Calculated properties

Task: estimate the PET-OMAD-S (machine-learned potential) result for Li$_2$MgPbSe$_3$S (No. 1).
Answer: mean atomic volume 25.1 Å³/atom

Task: estimate the LDA result for ZrCoAs (F-43m).
Answer: mean atomic volume 15.6 Å³/atom

Task: estimate the r2SCAN result for stannite Cu2CdSnS4 (I-42m) (at 1.5 GPa).
Answer: mean atomic volume 20.8 Å³/atom

Q: What does PET-OMat-S (machine-learned potential) give for VSb2 (I4/mcm)?
A: The mean atomic volume is 20.4 Å³/atom.
When it is measured, the volume is 20.18 Å³/atom (293 K, diffraction).

Task: estimate the r2SCAN+rVV10 result for WGe2 (I4/mmm) (-2% biaxial strain in the (001) plane).
Answer: mean atomic volume 14.5 Å³/atom

Task: estimate the r2SCAN+D3(BJ)-ATM result for Ti$_2$VSi$_3$ (titanium vanadium silicide) (No. 38) (at a pressure of 12 GPa).
Answer: mean atomic volume 12.8 Å³/atom

Q: What does HSE06+D3(BJ) give for monoclinic SiAs (No. 12) (at a pressure of 6 GPa)?
A: The mean atomic volume is 18.9 Å³/atom.

Task: estimate the PBEsol result for 2H-Ge (ε_[1-100] = +2%, uniaxial).
Answer: mean atomic volume 23.3 Å³/atom
Measurements on unstrained Ge (Fd-3m) find a volume of 22.63 Å³/atom (298 K, diffraction).

Task: estimate the HISS+SOC result for ordered Pt$_3$In$_{0.5}$Al$_{0.5}$ (No. 123).
Answer: mean atomic volume 15.1 Å³/atom

Task: estimate the r2SCAN+D3(BJ)-ATM result for Cu2GeS2Se (Imm2) (-1% biaxial strain in the (001) plane).
Answer: mean atomic volume 18.9 Å³/atom

Task: estimate the PET-OMat-S (machine-learned potential) result for Tl$_2$Se (thallium selenide) (No. 164).
Answer: mean atomic volume 35.5 Å³/atom

Task: estimate the r2SCAN result for CuAgCdSnSSe$_3$ (No. 1).
Answer: mean atomic volume 25.3 Å³/atom

Q: What does r2SCAN+rVV10 give for SrCr$_2$F$_6$ (strontium chromium fluoride) (No. 162)?
A: The mean atomic volume is 14.7 Å³/atom.

Q: What does r2SCAN+rVV10 give for SrMgAg2Si2 (P-3m1)?
A: The mean atomic volume is 20.5 Å³/atom.

Q: What does PET-OMAD-S (machine-learned potential) give for SiSn (P-6m2) (-1% biaxial strain in the (0001) plane)?
A: The mean atomic volume is 26.4 Å³/atom.

Task: estimate the rev-vdW-DF2 result for Li$_2$IrSb (lithium iridium antimonide) (No. 216).
Answer: mean atomic volume 15.6 Å³/atom

Task: estimate the HSE06 result for V5Ru (Cmmm).
Answer: mean atomic volume 12.9 Å³/atom

Q: What does r2SCAN give for TiCoSi (P4/nmm) (at 5 GPa)?
A: The mean atomic volume is 12.8 Å³/atom.

Q: What does r2SCAN give for AgSbTe (No. 12)?
A: The mean atomic volume is 29.0 Å³/atom.

Task: estimate the LDA result for Sn$_7$C (tin carbide) (No. 8).
Answer: mean atomic volume 27.7 Å³/atom

Q: What does r2SCAN give for Fe$_2$Co$_2$PtNi intermetallic (No. 123)?
A: The mean atomic volume is 12.1 Å³/atom.

Task: estimate the r2SCAN result for K$_4$H$_2$ClBr (No. 10).
Answer: mean atomic volume 28.5 Å³/atom

Q: What does r2SCAN+D3(BJ)-ATM give for Mg$_2$Hf$_3$ZrIn$_6$ intermetallic (No. 107)?
A: The mean atomic volume is 21.5 Å³/atom.

Task: estimate the r2SCAN result for CaZr$_2$Ir$_2$ intermetallic (No. 139) (-1.5% equibiaxial strain in (001)).
Answer: mean atomic volume 22.1 Å³/atom

Task: estimate the PBEsol result for KO8 (I4mm).
Answer: mean atomic volume 15.3 Å³/atom

Task: estimate the PBEsol+D3(BJ) result for Ba$_3$Lu$_4$O$_9$ (barium lutetium oxide) (No. 146).
Answer: mean atomic volume 15.6 Å³/atom
Experiment gives it a volume of 16.24 Å³/atom (diffraction).

Task: estimate the HISS result for VCu$_3$Zn$_2$ intermetallic (No. 123).
Answer: mean atomic volume 12.7 Å³/atom

Q: What does PET-MAD-S 1.6 (machine-learned potential) give for RuPtGa$_2$ intermetallic (No. 123)?
A: The mean atomic volume is 14.0 Å³/atom.

Task: estimate the PBEsol result for In (No. 194) (relaxed from P63/mmc).
Answer: mean atomic volume 25.6 Å³/atom
Measurements on In (I4/mmm) find a volume of 25.49 Å³/atom (diffraction).

Task: estimate the MACE-MPA-0+D3(BJ) (machine-learned potential) result for GaNbO$_4$ (gallium niobium oxide) (No. 82).
Answer: mean atomic volume 22.6 Å³/atom
In experiments on GaNbO4 (C2), the volume is 12.59 Å³/atom (diffraction).

Q: What does HSE06 give for SO3 (Pnma) (remark: doubtful: it relaxed to a cell whose proportions differ from the given one's by over 8%)?
A: The mean atomic volume is 12.9 Å³/atom.
Experimentally, SO3 (Pna21) has a volume of 14.34 Å³/atom (diffraction).

Q: What does EAM (force field) give for TiCu3 (Pmmn) (-0.5% uniaxial strain along [100])?
A: The mean atomic volume is 13.2 Å³/atom.